First-principles data

With r2SCAN meta-GGA, we obtain for cubic Ga8BiAs7 (F-43m) a lattice contribution to the thermal conductivity at 300 K, maximized over direction (Boltzmann equation, r2SCAN functional) of 18.62 W m-1 K-1 and a r2SCAN isotope effect P = (κ_pure − κ_nat)/κ_nat on the lattice thermal conductivity at 300 K of 1.33 %. Calculations on antiperovskite Ba3SnO (Pm-3m) with r2SCAN+rVV10 yield a formation enthalpy of -1.67 eV/atom. Calculations on galaxite (MnAl2O4) (temperature: 100) with Boltzmann equation in r2SCAN+U (remark: without scattering by spins) yield an orientation-averaged phonon thermal conductivity at T = 100 K from r²SCAN+U Boltzmann transport calculations of 169.91 W m-1 K-1, a κ_lat along the lowest-conductivity axis (T = 100 K, BTE, r²SCAN+U) of 169.91 W m-1 K-1 and a ratio of maximum to minimum directional lattice thermal conductivity at 100 K from the Boltzmann transport equation with r2SCAN+U of 1.00. Calculations on monoclinic Cu2MoO5 (C2/m) with r2SCAN meta-GGA yield a net magnetization of 0.00 μB per atom. With r2SCAN meta-GGA, we obtain for hexagonal CrIr3 (P-6m2) an atomic volume of 13.8 Å^3/atom. With r2SCAN meta-GGA, we obtain for the (110) surface of orthorhombic ordered Cd0.75Zn0.25O (Pmn2_1) a surface formation energy of 0.98 J m-2. With r2SCAN meta-GGA, we obtain for tetragonal Sr5Bi3O (I4/mcm) an atomic volume of 33.7 Å^3/atom. Calculations on triclinic ordered Hf0.25Zr0.75O2 (P1) with HSE06 hybrid DFT yield a theoretical bandgap energy of 5.56 eV. Experimentally, Sc2Si2O7 (C2/m) has a refractive index of 1.754 (at 589 nm, least principal value). With r2SCAN with independent particles and HSE06's gap, at long wavelengths, we obtain for thortveitite (Sc2Si2O7) (gap: HSE06, wavelength: 589, thickness: 500) a long-wavelength refractive index (IPA) of 1.76 and a zero-frequency birefringence at the independent-particle level of 0.058. Calculations on tetragonal La4Cu (I4/m) with GGA-PBEsol yield a shear modulus of 17 GPa and a Young's modulus of elasticity of 43 GPa. With r2SCAN+rVV10, we obtain for tetragonal CuInCl4 (P-42c) a ρ of 3.53 g/cm3, an E_compound − E_competing phases of 75 meV/atom and an energy of cohesion of 3.11 eV/atom. Calculations on trigonal Sr3P2O2S6 (P-3) with HSE06 hybrid DFT yield a theoretical minimum direct energy gap of 4.08 eV, a ρ of 3.06 g/cm3 and an E_compound − E_competing phases of 47 meV/atom. In experiments on MgCr2O4 (Fd-3m), the formation enthalpy is -1778 kJ/mol, or -2.6322 eV/atom (298 K). Calculations on MgCr2O4 (Fd-3m) with r2SCAN+U yield a formation enthalpy of -2.62 eV/atom. With r2SCAN meta-GGA, we obtain for the (11-1) surface of monoclinic Ca6Al2O (C2/m) a surface formation energy of 0.72 J m-2. With r2SCAN+rVV10, we obtain for hexagonal Cd2SbTe (P-6m2) a bulk modulus K of 56 GPa. Calculations on the (01-15) surface of rhombohedral Li3ScIn4 (R-3m) with r2SCAN meta-GGA yield a surface formation energy of 0.81 J m-2. In the lab, SnO (P4/nmm) shows a volume of 17.46 Å³/atom (diffraction). Calculations on orthorhombic SnO (Pmn2_1) with r2SCAN+rVV10 yield an atomic volume of 19.0 Å^3/atom. With DD-RSH-CAM with spin-orbit coupling, we obtain for KLi2As (Pmmn) a theoretical bandgap energy of 1.85 eV. Calculations on rhombohedral Ni2CuSi4 (R-3m) with Meep, on r2SCAN yield a wire-grid PER at 193 nm of 20.5 dB and a 193 nm transmittance as a wire-grid polarizer of 32 %. Calculations on the (110) surface of Mo3Si4 (I4/mmm) with r2SCAN meta-GGA yield a vacuum work function of 4.33 eV. Calculations on perovskite LaZrO2N with phonons at Γ and the response to a field (r2SCAN) yield a total (electronic + ionic) dielectric constant passed to AMSET of 68.5 and a polar phonon effective energy ħω_eff of 68 meV. Calculations on the (102) surface of Y4IrTe (Pnma) with r2SCAN meta-GGA yield a vacuum work function of 3.17 eV. Calculations on hexagonal ScMgSbTe (P6_3mc) with r2SCAN+rVV10 yield a ρ of 5.09 g/cm3, an E_compound − E_competing phases of 77 meV/atom and an energy of cohesion of 3.84 eV/atom. With G0W0@r2SCAN, before the exciton, we obtain for TeO3 (R-3c) a theoretical QP gap Eg (G₀W₀, no e–h interaction) of 3.47 eV. With Boltzmann equation in r2SCAN, with Mg's mass set to 65.4, we obtain for chalcopyrite MgSiAs2 (I-42d) (temperature: 300, mass of: Mg, mass: 65.4) an off-diagonal share of the phonon thermal conductivity at 300 K from r2SCAN Boltzmann transport with one atomic species assigned a different mass of 1.08 %, a Γ_4ph/Γ_total of heat-carrying phonons at 300 K (r2SCAN, BTE, mass of one element changed) of 8.4 %, a mean free path above which phonons carry half of the heat at 300 K (Boltzmann transport equation, r²SCAN, altered mass for one element) of 190.1 nm, a lattice thermal conductivity along the a axis at 300 K from the Boltzmann transport equation in r2SCAN with the atomic mass of one element changed of 13.60 W m-1 K-1, a b-axis lattice thermal conductivity at 300 K (BTE, r2SCAN) with the atomic mass of one element changed of 13.60 W m-1 K-1 and a κL along c at 300 K (r2SCAN BTE, mass of one atomic species changed) of 12.40 W m-1 K-1. With r2SCAN+U, we obtain for Cd2Pt3O8 (C2/m) a shear modulus of 42 GPa and a Young's modulus of elasticity of 113 GPa. Calculations on the (11-1) surface of monoclinic SrLaNiRuO6 (Pc) with r2SCAN meta-GGA (remark: may be polar) yield a surface formation energy of 1.48 J m-2. With HSE06 hybrid DFT, we obtain for ScInS3 (Cmc21) a valence band complexity factor Nv*K* from HSE06 of 1.5, a HSE06 hole effective mass along the lightest direction of 0.34 m_e, a HSE06 hole effective mass along the heaviest direction of 1.49 m_e, a smallest HSE06-calculated vertical energy distance from the hole band to the next band near the VB edge of 0.30 eV, an assured Nv*K* for holes (HSE06) of 1.5 and an assured hole density-of-states effective mass (HSE06) of 0.91 m_e. With r2SCAN meta-GGA, we obtain for cubic Zr6AgIn (Pm-3) a net magnetization of 0.00 μB per atom. With r2SCAN+U+rVV10, we obtain for tetragonal VMoO5 (P4/n) a net magnetization of 0.00 μB per atom. With r2SCAN meta-GGA, we obtain for monoclinic Ni3In4 (C2/m) a net magnetization of 0.00 μB per atom. With r2SCAN+rVV10, we obtain for the (110) surface of Sc2MgHg (Fm-3m) a surface formation energy of 1.23 J m-2.